DFT results

compound; space group; experiment; functional; remark; result
CsCuF₄; P4/mmm; -; HSE06 hybrid DFT; -; volume per atom 16.1 Å^3/atom
H₆Mg₃Os; Cc; -; HSE06 hybrid DFT; -; calculated bandgap energy 1.92 eV
NaFeF4; C2; NaFeF4 (P21/c): volume 12.99 Å³/atom (diffraction); r2SCAN+rVV10; -; volume per atom 11.9 Å^3/atom
(H3O)KSO4; Pna21; -; r2SCAN+rVV10; -; ΔHf -1.49 eV/atom
Sr2FeO3Br; P4/nmm; volume 16.72 Å³/atom (diffraction); r2SCAN meta-GGA; -; volume per atom 17.2 Å^3/atom
CdO₄V₂; I4₁/a; CdO4V2 (I41/amd): ordered moment 1.19 μB (powder, for V); r2SCAN+U; -; "maximum magnetic moment on an individual atom 1.54 μB; magnetization 0.00 T; energy of the lowest non-ferromagnetic order relative to the ferromagnetic state -1 meV per magnetic atom"
AuBaBi; F-43m; -; r2SCAN with spin-orbit coupling; -; E_inv (r2SCAN, negative for inverted bands) -2.21 eV
BiGdPd₂; Fm-3m; -; DFT (PBE); -; "maximum magnetic moment on an individual atom 6.96 μB; magnetization 0.00 T; absolute DOS spin polarization at EF 0.0 %; energy of the lowest non-ferromagnetic order relative to the ferromagnetic state -3 meV per magnetic atom"
CsTi2Cl7; P2/c; -; r2SCAN+U+rVV10; -; ΔHf -2.04 eV/atom
lithium orthoplumbate (Li₄PbO₄); P-43m; Li4PbO4 (orthorhombic, Cmcm): density 4.98 g/cm³; r2SCAN meta-GGA; -; "density 5.17 g/cc; decomposition energy ΔEd (compound minus competing phases) 43 meV per atom; E_coh 3.98 eV/atom"
F₆LiLuTl₂; Fm-3m; -; r2SCAN meta-GGA; -; "density 7.68 g/cc; decomposition energy ΔEd (compound minus competing phases) 33 meV per atom; E_coh 4.63 eV/atom"
CaGdGe₂Zn₂; P-3m1; -; r2SCAN meta-GGA; -; B0 68 GPa
CoMnO₄Zn₂; Pm; -; r2SCAN+U+rVV10; -; "density 5.29 g/cc; decomposition energy ΔEd (compound minus competing phases) 29 meV per atom"
half-Heusler AuErSn; -; volume 24.02 Å³/atom (diffraction); r2SCAN+rVV10; -; volume per atom 24.1 Å^3/atom
Ag2O; Pmmm; -; DFT (PBE); -; magnetic moment per atom 0.00 μ_B/atom
AsGaY₂; Cmcm; -; r2SCAN meta-GGA; -; calculated bandgap energy 0.00 eV
NaO₃RbRu; Cmcm; -; r2SCAN meta-GGA; -; volume per atom 15.4 Å^3/atom
trinickel tellurate (Ni₃TeO₆); R3; -; HSE06 hybrid DFT; -; "HSE06 band gap reduction on ferromagnetic spin alignment 0.33 eV; FM-state bandgap (HSE06) 3.04 eV"
CoOF; Pmn21; -; r2SCAN+U; -; "maximum magnetic moment on an individual atom 2.82 μB; magnetization 0.00 T; energy of the lowest non-ferromagnetic order relative to the ferromagnetic state -233 meV per magnetic atom"
Ir₃Nb₃Pt₇Ta₇; Pmm2; -; DFT (PBE); -; volume per atom 16.4 Å^3/atom
Be₂Li₁₀O₇; P-1; -; DFT (PBE); -; ΔHf -2.00 eV/atom
H₃MnNa; C2/m; -; r2SCAN meta-GGA; -; calculated direct band gap 0.72 eV
BaFSe; P2₁/c; -; r2SCAN+rVV10; -; volume per atom 26.4 Å^3/atom
lanthanum(III) phosphate (LaPO₄); Cmcm; LaPO4 (monazite, P21/c): density 5.08 g/cm³ (calculated from cell); r2SCAN meta-GGA; -; "density 4.62 g/cc; decomposition energy ΔEd (compound minus competing phases) 25 meV per atom; E_coh 6.39 eV/atom"
GdCu4In; F-43m; -; r2SCAN+rVV10; -; "density 9.48 g/cc; E_coh 4.20 eV/atom; N(EF) 0.02 per eV per atom"
RbHgOBr; Pmma; -; DFT (PBE); -; ΔHf -1.03 eV/atom
CrO₄Ti; I-4m2; -; r2SCAN+rVV10; the magnetic order is undecided; "maximum magnetic moment on an individual atom 1.75 μB; magnetization 0.36 T; absolute DOS spin polarization at EF 100 %; energy of the lowest non-ferromagnetic order relative to the ferromagnetic state 1.3 meV per magnetic atom"
γ-iron(III) oxyhydroxide; Cmc2₁; -; a test of r2SCAN+U's magnetic order (no splitting calculated); -; average altermagnetic spin splitting (HSE06) 0.000 eV
CaF₃H₃O; R3c; -; DFT (PBE); -; "density 2.31 g/cc; decomposition energy ΔEd (compound minus competing phases) 31 meV per atom; E_coh 4.17 eV/atom"
B₁₄Mg₅; P6/mmm; -; DFT (PBE); -; "density 2.67 g/cc; decomposition energy ΔEd (compound minus competing phases) 67 meV per atom; E_coh 5.07 eV/atom; N(EF) 0.12 per eV per atom"
K3Ru4P5; P21/m; -; r2SCAN+rVV10; -; "density 4.23 g/cc; decomposition energy ΔEd (compound minus competing phases) 56 meV per atom; E_coh 4.57 eV/atom; N(EF) 0.36 per eV per atom"
Fe4Mo3O13; P1; -; r2SCAN+U; -; magnetic moment per atom 0.00 μ_B/atom